First-principles data

At the rev-vdW-DF2 level, NaMnAs (P4/nmm) (remark: not the ground state) shows a volume per atom of 17.7 A^3/atom.
According to revTPSS, Ca2AgPd3Al4 (P-4m2) (on the lattice of Sr2AgPd3Al4) has a density of electronic states g(E) within roughly 0.2 eV on either side of the Fermi level of 0.506 states/eV per atom.
At the LDA level, BaZnInGa2 (Imm2) shows a ΔE_f of -0.43 eV per atom.
According to HSE06, BaAg2AlTe4 (I-42m) (on the lattice of BaAg2AlSe4) has a density of electronic states g(E) within roughly 0.2 eV on either side of the Fermi level of 0.259 states/eV per atom.
According to PBEsol, ZrTiV2Pd12 (I4/mmm) has a volume per atom of 14.6 A^3/atom.
At the PET-OMat-S (machine-learned potential) level, LuTaO4 (I4_1/a) (remark: without LO-TO splitting) shows a highest-frequency Γ mode without LO–TO splitting of 790 1/cm.
At the r²SCAN-L level, cubic Mn3Ga (Fm-3m) shows a magnetic moment of 0.00 μB per atom. When Mn3Ga (cubic D0_3, Fm-3m) is measured, the saturation moment per atom is 0.133 μB (film, 300 K, on V-buffered MgO, possible atomic disorder).
According to r2SCAN, ScNi2TaO6 (R3) has a ΔE_f of -2.52 eV per atom.
At the HSE06 level, Zr2MoC2 (P-6m2) (on the lattice of Ti2MoC2) shows a density of electronic states g(E) within roughly 0.2 eV on either side of the Fermi level of 0.201 states/eV per atom.
According to PBEsol, CrPt5P (P4/mmm) has a crystallographic density D_x of 17.00 g cm⁻³, an average nearest-neighbour interatomic distance of 2.516 angstrom, a unit-cell parameter a of 3.889 angstrom, a c lattice constant of 6.836 angstrom and a mean first-shell distance at the Pt site of 2.627 angstrom.
According to LDA, L10 NiPt (P4/mmm) (+2.4% biaxial strain in the (100) plane, other dimensions held) has a density of electronic states g(E) within roughly 0.2 eV on either side of the Fermi level of 1.815 states/eV per atom, a Fermi velocity averaged over the Fermi surface of 2.832 10⁵ m/s, a spin polarization around the Fermi energy of -27.47 %, a largest atomic spin magnetic moment of 0.527 μ_B, a strain energy of 24.15 meV per atom and an avg. in-plane stress (+ = tension) of 11.71 GPa. Experimentally, unstrained Ni0.5Pt0.5 (alloy, Fm-3m) has an ordered moment of 0.28 μB (for Ni, magnetic diffuse neutron scattering).
At the WC level, Ba2WCuO6 (I4/mmm) (remark: doubtful: the run may have ended in a false, metastable or unconverged electronic or spin state) shows a computed E_g of 0.00 eV.